rhombohedral Sb was studied in r2SCAN+rVV10, at 300 K with vibrations, where its equilibrium volume at 300 K (r2SCAN + phonons) equals 31.00 Å³ per atom. When it is measured, the volume is 30.21 Å³/atom (299 K, diffraction).
Gd3YO6 (space group Ia-3) was studied in r2SCAN, at 300 K with vibrations, where its equilibrium volume at 300 K (r2SCAN + phonons) equals 15.68 Å³ per atom.